Calculated properties

NaIH₆ (space group R3̄m, No. 166) was studied in DFT-HSE06, where its volume equals 19.0 A^3/atom.
WGe2 (space group I4/mmm) (+1% biaxial strain in the (001) plane) was studied in DFT-PBEsol, where its volume equals 15.1 A^3/atom.
SrInClBr2 (space group P21/m) (-1.2% biaxial strain in the (001) plane) was studied in DFT-PBEsol, where its volume equals 32.0 A^3/atom.
Zn₃Se₂Te (space group Pmm2, No. 25) was studied in DFT-r2SCAN, where its volume equals 24.6 A^3/atom.
AgGeBi (space group P3m1) was studied in DFT-HSE06 (remark: doubtful: the cell's symmetry or starting geometry may have kept it from a lower structure), where its volume equals 23.5 A^3/atom.
Within AM05, Pb₃S₂Te (space group P3̄m1, No. 164) is found to have a volume of 28.4 A^3/atom.
Within DFT-PBEsol, InLaF₆ (space group Fm3̄m, No. 225) is found to have a volume of 21.2 A^3/atom.
Within DFT-r2SCAN, V₂W (space group I4₁/amd, No. 141) is found to have a volume of 14.1 A^3/atom.
Ga₂S₂Te (space group I4₁md, No. 109) (-0.75% biaxial strain in the (110) plane) was studied in DFT-PBEsol, where its volume equals 25.0 A^3/atom.
Experimentally, unstrained TlAgSe2 (P-31m) has a volume of 28.01 Å³/atom (diffraction). Within DFT-r2SCAN, chalcopyrite TlAgSe₂ (-2.25% biaxial strain in the (100) plane) is found to have a volume of 28.9 A^3/atom.
CuCaCN (space group P4/nmm, No. 129) was studied in DFT-PBEsol, where its volume equals 11.3 A^3/atom.
AgLi₂SbS₄ (space group I4̄2m, No. 121) was studied in PBEsol+D3(BJ), where its volume equals 20.9 A^3/atom.
Experiment gives CuAgO2 (R-3m) a volume of 12.39 Å³/atom (diffraction). CuAgO₂ (space group Pmmm, No. 47) was studied in vdW-DF-C09, where its volume equals 12.7 A^3/atom.
Within DFT-r2SCAN, Ge₂BiInSe₅ (space group Cm, No. 8) is found to have a volume of 26.9 A^3/atom.
CsH2I (space group Pmmn) was studied in mBEEF, where its volume equals 33.7 A^3/atom.
Measurements on unstrained MoB (I41/amd) find a volume of 10.23 Å³/atom (diffraction). Within OFR2, tetragonal MoB (+1.6% biaxial strain in the (100) plane) is found to have a volume of 10.5 A^3/atom.
HfTe2 (space group R-3m) was studied in r2SCAN+D3(BJ), where its volume equals 31.7 A^3/atom.
Within DFT-PBEsol, TiTaB₄ (space group Pmma, No. 51) (2 + 2 superlattice) is found to have a volume of 8.7 A^3/atom.
Ru₃Nb₂Ti (space group P4/mmm, No. 123) was studied in DFT-r2SCAN, where its volume equals 15.3 A^3/atom.
Li₂Cs₂SeTe (space group P4mm, No. 99) was studied in DFT-PBEsol, where its volume equals 30.9 A^3/atom.
Within DFT-PBEsol, Cd2HgZn3Se6 (space group P3m1) is found to have a volume of 25.3 A^3/atom.
SnIn₂Pt₂ (space group P3̄m1, No. 164) was studied in GAM, where its volume equals 21.6 A^3/atom.
Within DFT-r2SCAN, Zr₂SrKO₆ (space group P4/mmm, No. 123) is found to have a volume of 14.4 A^3/atom.
When SnO2 (P42/mnm) is measured, the volume is 11.97 Å³/atom (diffraction). Within DFT-r2SCAN, SnO₂ (space group P3₂21, No. 154) is found to have a volume of 16.7 A^3/atom.